Calculated properties

crystal, space group, theory, result, experiment
half-Heusler IrMnSn, -, DFT (PBEsol), cell length a 6.058 Å, a = 6.182 Å (diffraction)
D022 VNi3, I4/mmm, HSEsol, cell length a 3.450 Å; unit cell dimension c 7.081 Å, "a = 3.542, c = 7.173 Å (D022)"
tetragonal AuLaSb2, P4/nmm, optB88-vdW, cell length a 4.497 Å; unit cell dimension c 10.520 Å, "a = 4.436, c = 10.432 Å (diffraction)"
cubic HoIr, Pm-3m, r2SCAN0, cell length a 3.378 Å, a = 3.383 Å (diffraction)
rhombohedral thallium bismuth disulfide (TlBiS2), R-3m, optB88-vdW, cell length a 4.147 Å; unit cell dimension c 22.161 Å, "a = 4.1, c = 21.9 Å (x-ray diffraction)"
monoclinic dipotassium trimolybdate (K2Mo3O10), C2/c, DFT (PBE), cell length a 14.359 Å; length of lattice vector b 8.399 Å; unit cell dimension c 8.898 Å; β 98.69 °, -
Pr2Te4O11, C2/c, r2SCAN meta-GGA, cell length a 12.756 Å; length of lattice vector b 5.283 Å; unit cell dimension c 16.475 Å; β 105.44 °, -
cubic GdPd3, Pm-3m, r2SCAN+D4, cell length a 4.102 Å, a = 4.08 Å (diffraction)
rhombohedral CsGeCl3, R3m, PBE0, cell length a 7.806 Å; unit cell dimension c 9.658 Å, -
TbMnO3, Pnma, HSE06+D3, cell length a 5.817 Å; length of lattice vector b 7.302 Å; unit cell dimension c 5.237 Å, "a = 5.293, b = 5.838, c = 7.403 Å (orthorhombic distorted perovskite, 300 K, Pbnm setting, diffraction, on the paper's own axes)"
orthorhombic Na2S6Sn2Zn, Fdd2, r2SCAN+rVV10, cell length a 13.008 Å; length of lattice vector b 23.448 Å; unit cell dimension c 7.241 Å, "a = 12.951, b = 23.58, c = 7.285 Å (293 K, diffraction, on the paper's own axes)"
zircon-type erbium(III) phosphate, -, MS2, cell length a 6.828 Å; unit cell dimension c 5.949 Å, "a = 6.851, c = 5.997 Å (diffraction)"